First-principles data

Within r²SCAN+rVV10, Sc₃GeSe₂ (C2/m) is found to have a volume of 20 Å³ per atom. Sn₂TiO₄ (P4₂/mbc) was studied in DD-r²SCANH with spin-orbit coupling, where its calculated band gap equals 2.2 eV. When it is measured, the band gap is 1.5 eV (powder, surface photovoltage spectroscopy). SrCs₂Br₄ (I4/mmm) was studied in r2SCAN, where its bulk modulus equals 15 GPa. TaCuNa₂Se₄ (P4̄2m) was studied in DD-RSH-CAM with spin-orbit coupling, where its calculated excess of the least direct gap over the band gap by DD-RSH-CAM equals 0.07 eV. Within r2SCAN, Sn₂Sc₄C (I4/mmm) is found to have a density of 4.81 g/cm³, an energy above competing phases of -15 meV/atom, a cohesive energy of 5.18 eV/atom and a states at Fermi level of 0.07 per eV per atom. Co on Al's site in Ga7AlAs8 (F-43m) was studied in r²SCAN, against HSE06's band edges, where its defect's acceptor level, above the valence-band top equals 0.21 eV and its defect's deepest level, from the nearer band edge equals 0.21 eV. Interstitial Be in alpha-Al2O3 (R-3c) was studied in r2SCAN, where its volume that one added Be atom takes up equals 16.8 Å³ and its change of the cell's net moment with one Be atom added equals 0.00 μB. Within r2SCAN, the (010) facet of CdCuAgSiS₄ (Pc) is found to have a surface energy of 0.3 J/m².